Computed values

| crystal | symmetry | theory | result | experiment |
|---|---|---|---|---|
| Mg3Rh2PtZn3 | P-62m | r2SCAN | calculated band gap E_g 0.0 eV | - |
| Sc2NbCrC3 | Cmcm | r2SCAN | calculated band gap E_g 0.0 eV | - |
| C4H8CdCl2N8 | P2_1/c | r2SCAN+rVV10 shifted to the HSE06 gap | RI at 589 nm (vibration direction 27° from a) 1.59; index of refraction for b-polarized light (589 nm) 1.76; n(589 nm) at 17° from c 2.00 | - |
| LaAl3O6 | C2/c | r2SCAN shifted to the HSE06 gap | refractive index extrapolated to infinite wavelength 1.72; electronic part of the relative permittivity (ε_el) 2.95; real refractive index (589 nm) 1.74; birefringence in the long-wavelength limit 0.065; birefringence value (Δn) at λ = 589 nm 0.066; V-number 53 | - |
| Sc3Zn2Ga | P4/mmm | r2SCAN | average QTAIM atomic volume of Sc 12.3 Å3; average QTAIM atomic volume of Zn 24.1 Å3; average QTAIM atomic volume of Ga 26.0 Å3 | - |
| InGaBi | P2_1/m | r2SCAN+rVV10 | C_abs/V of a small sphere in water (400–700 nm) 5.7 μm²/μm³; C_abs/V of a small sphere in water (700–1350 nm) 1.7 μm²/μm³ | - |
| Pd2Ge | P4/nmm | r2SCAN | electric field gradient V_zz at Ge -6.51 ×10²¹ V/m²; Ge quadrupolar asymmetry parameter η_Q 0.00; modulus of the germanium nuclear quadrupole coupling e²Qq/h 30.8 MHz; max. NQR freq. (Ge) 5.14 MHz | - |
| Pb2B2S5 | P4_12_12 | r2SCAN | average QTAIM atomic volume of Pb 24.9 Å3; average QTAIM atomic volume of B 3.6 Å3; average QTAIM atomic volume of S 25.4 Å3 | - |
| austenite (Fe) | - | r2SCAN | unscreened Drude plasma frequency ħω_p 7.40 eV; lowest plasmon energy ħω_pl 11.77 eV; localised surface plasmon Q factor (−ε_1/ε_2) for 633 nm light 0.38; solar absorptivity of the opaque material 34 %; T_lum (film thickness 10 nm) 27 %; mean imaginary dielectric constant ε₂ due to interband transitions at wavelengths of 800 to 2500 nm 18 | Fe (Im-3m): plasma energy 4.09 eV (by Drude fit to optical constants) |
| CoNi2Ir | Pmm2 | r2SCAN | L* (CIELAB colour) 87; a* value -1; b* value 2; C* value in CIELAB color space 2 | - |
| Mg3Pd12Zn | P4/mmm | r2SCAN | Pd 4d contribution to N(E_F) in states per eV per Pd atom 1.05; Zn 3d contribution to N(E_F) in states per eV per Zn atom 0.012 | - |
| LaPd4Cu | P-6m2 | r2SCAN | electric field gradient V_zz at La 8.69 ×10²¹ V/m²; La quadrupolar asymmetry parameter η_Q 0.00; modulus of the lanthanum nuclear quadrupole coupling e²Qq/h 43.3 MHz; max. NQR freq. (La) 9.28 MHz; electric field gradient V_zz at Cu -5.33 ×10²¹ V/m²; Cu quadrupolar asymmetry parameter η_Q 0.00 | - |
| Rb3YCl6 | C2/c | r2SCAN+rVV10 | effective mass of electrons 2.90 m0 | - |
| Cs2NbI2Br4 | I4/mmm | r2SCAN+rVV10 shifted to the HSE06 gap | RI at 589 nm (polarization ⊥ c) 2.01; n_c(589 nm) 2.00 | - |
| Y2RuO6 | P21/c | r2SCAN | effective mass of electrons at an angle of 3° to the crystallographic c axis 0.95 m0; conduction-band effective mass along b 2.1 m0; effective electron mass at 3° to the a* axis 3.3 m0 | - |
| Ce2HfGeN5 | Cmc21 | r2SCAN | formation enthalpy -1.4 eV atom⁻¹ | - |
| Rb2CaPaSe4 | P2/m | r2SCAN+rVV10 | average QTAIM atomic volume of Rb 28.6 Å3; average QTAIM atomic volume of Ca 14.2 Å3; average QTAIM atomic volume of Pa 21.8 Å3; average QTAIM atomic volume of Se 39.6 Å3 | - |
| LaAu5Ga2 | Immm | r2SCAN | mean atomic volume 20 Å³/atom | - |
| FeOF | P2_1 | r2SCAN+U shifted to the HSE06 gap | refractive index extrapolated to infinite wavelength 2.00; electronic part of the relative permittivity (ε_el) 4.00; real refractive index (589 nm) 2.09; birefringence in the long-wavelength limit 0.086; birefringence value (Δn) at λ = 589 nm 0.093; V-number 14 | - |
| Zr6ON | P-31c | r2SCAN | Bader partial charge averaged over Zr sites 0.58 e; Bader partial charge averaged over O sites -1.51 e; Bader partial charge averaged over N sites -1.96 e | - |
| Pd4CuIn3 | P4/mmm | r2SCAN | imaginary part of the interband dielectric function at 3 eV 7.1; imaginary part of the interband dielectric function at 5 eV 7.1 | - |
| Cr2Ta2O11 | R-3m | r2SCAN+rVV10 | electron effective mass in the ab plane 1.0 m0 | - |
| Mg3Rh2Pt | P-3m1 | r2SCAN | Bader partial charge averaged over Mg sites 1.60 e; Bader partial charge averaged over Rh sites -1.44 e; Bader partial charge averaged over Pt sites -1.93 e | - |
| Cs2Cu(SeO4)2·4H2O | P2_1/c | r2SCAN | energy above hull (E_hull) 0.0 meV atom⁻¹; cohesion energy 3.65 eV atom⁻¹; ρ 3.42 g/cc | - |